Calculated properties

With HSE06+D3, we obtain for K2ReH9 (space group P-62m) an a-axis length of 9.319 Å and a c lattice constant of 5.378 Å. In the lab, it shows a = 9.607, c = 5.508 Å (diffraction). Calculations on K4 Nb2 S11 (space group #29) with PBE yield an a-axis length of 13.540 Å, a b of 7.573 Å and a c lattice constant of 18.413 Å. As measured, K4 Nb2 S11 (Pca21) has a = 13.107, b = 7.471, c = 17.966 Å (293 K, diffraction, on the paper's own axes). With BEEF-vdW, we obtain for B2 ZrRu (space group #221) an a-axis length of 3.278 Å. Experimentally, it has a = 3.25 Å (CsCl type). With vdW-DF3-opt2, we obtain for Cs2ZnGe3Se8 (space group P212121) an a-axis length of 7.573 Å, a b of 12.305 Å and a c lattice constant of 17.770 Å. Experimentally, Cs2ZnGe3Se8 (P212121) has a = 7.576, b = 12.619, c = 17.654 Å (293 K, diffraction, on the paper's own axes).